Simulation summary

Formula, Symmetry, Case, Theory, Remark, Result, experiment
4H-carborundum, -, "initial space group P63mc, form 1", DFT (LDA), doubtful: it includes the strain energy of another functional's geometry, E_f -0.29 eV/atom, formation enthalpy = -66.6 kJ/mol (4H)
ordered Si0.5Ge0.5, P2/c, -, DFT-PBE, -, E_f 0.29 eV/atom, -
Co2NBr, P3m1, -, DFT-r2SCAN, -, magnetization M 0.99 μB per atom, -
Y2GeSiO7, Cm, -, DFT (LDA), -, electron band mass 0.47 m0, -
ordered Sc0.6In0.4N, I4/mmm, -, DFT-PBEsol, -, direction-averaged hole mass mh (harmonic mean) 0.526 m0, -
PtCdPb, Imma, -, PET-OMat-S (machine-learned potential), without LO-TO splitting, highest optical phonon frequency at Γ 182 cm⁻¹, -
TiVGe2Si2, C2, sheared by +3.6% between the [010] and [100] axes, RPBE, -, density of states within about 0.2 eV of the Fermi energy 0.361 states/eV per atom, -
cubic BZO, -, at p = 5 GPa, BLYP, -, frequency of the lowest Γ-point optical mode (negative values denote imaginary frequencies) 100.6 cm⁻¹, -
WMoS3Se, Cm, -, r²SCAN+rVV10, doubtful, electron band mass 0.63 m0, -
Mo3ReS8, Pmm2, "biaxial ε∥ = -4.5%, (010) plane", PBE+D3(BJ), "doubtful: the average over energy may be far from the value at the Fermi level itself, and can even change the other way", density of states within about 0.4 eV of the Fermi energy 0.213 states/eV per atom, -
AuLi2AsTe4, P-42m, -, DFT-PBEsol, -, V/N 29.5 A^3/atom, -
Ni3Zn3Ge2, Pmm2, +1.12% shear strain between [001] and [010], vdW-DF-C09, -, calculated energy band gap 0.00 eV, -
SrSn2Si2, P-3m1, -, MACE-MPA-0 (machine-learned potential), -, E_f -0.06 eV/atom, -
AgCuTcCl6, R3, -, PET-OMat-S (machine-learned potential), doubtful: it includes the strain energy of another functional's geometry, E_f -0.77 eV/atom, -
hexagonal GST147, -, "biaxial ε∥ = -0.5%, (0001) plane", rev-vdW-DF2, -, ε⊥ (normal to the (0001) plane) 0.541 %, -
CrTiCN, Pmmm, -, DFT-PBEsol, -, density of states within about 0.4 eV of the Fermi energy 0.243 states/eV per atom; largest local magnetic moment (spin contribution) 2.048 Bohr magnetons, -
RbTlTe2, P63/mmc, -, DFT-PBEsol, -, crystallographic density Dx 6.227 g/cm^3; ⟨dNN⟩ 3.210 Å; lattice parameter a 4.425 Å; unit cell dimension c 17.14 Å; average distance from the Tl site to its 6 nearest neighbors 3.069 Å, -
TiO2, P42/nmc, -, optB88-vdW, -, E_f -3.34 eV/atom, TiO2 (phase not stated): formation enthalpy = -944.7 kJ/mol (298 K)
TiNb3Co4, P4/mmm, "biaxial ε∥ = +2%, (001) plane", DFT-PBE, -, V/N 14.4 A^3/atom, -
Li (metallic lithium), P6_3/mmc, -, PBE+D3(BJ), -, V/N 18.3 A^3/atom, "volume = 21.34 Å³/atom (78 K, diffraction)"
InGa2AlSe6, R3, -2% uniaxial deformation along [0001], optB88-vdW, -, "strain energy Es 2.419 meV atom⁻¹; uniaxial stress (+ tensile, − compressive) -1.657 GPa", -
1H-CaAlSi, P-6m2, -, PBE+rVV10L, -, frequency of the lowest Γ-point optical mode (negative values denote imaginary frequencies) 103.0 cm⁻¹, -
CuInSn, I4mm, -, rev-vdW-DF2, -, V/N 21.1 A^3/atom, -
ordered ZrSe0.5Te1.5, P3m1, -, optB88-vdW, -, V/N 30.7 A^3/atom, -
Y2HfTiO7, Cm, "biaxial ε∥ = -1%, (010) plane", LDA+U, -, direction-averaged hole mass mh (harmonic mean) 1.481 m0, -
NaI (sodium iodide), Fm-3m, -, DFT-PBE, -, V/N 34.8 A^3/atom, volume = 33.90 Å³/atom (diffraction)
TaW3Si8, I4/mmm, -, MACE-MPA-0 (machine-learned potential), -, second-order elastic constant C44 174.6 GPa; Hill-averaged Poisson ratio 0.236; isotropic aggregate VP 7.427 km/s; aggregate shear-wave velocity VS 4.365 km/s; θD from the mean sound velocity 602.5 K, -
FePd (iron palladium), P6_3/mmc, "biaxial ε∥ = +1%, (0001) plane", SevenNet-l3i5 (machine-learned potential), -, strain energy Es 1.819 meV atom⁻¹; mean in-plane stress (negative in compression) 2.034 GPa, -
Mg4Bi2Se, P4/mmm, -, DFT (LDA), -, density of states within about 0.2 eV of the Fermi energy 0.372 states/eV per atom, -
MoCr3O8, P2/m, -, DFT-PBE, -, magnetization M 0.59 μB per atom, -
Sn2SSe3, Pm, +2.4% uniaxial strain along [001], DFT-HSE06, "doubtful: the k-points may have missed a band edge, or a crossing of bands", calculated minimum direct band gap 1.530 eV, -
AlCu, P4/mmm, -, DFT-PBE, -, density of states within about 0.2 eV of the Fermi energy 0.335 states/eV per atom, -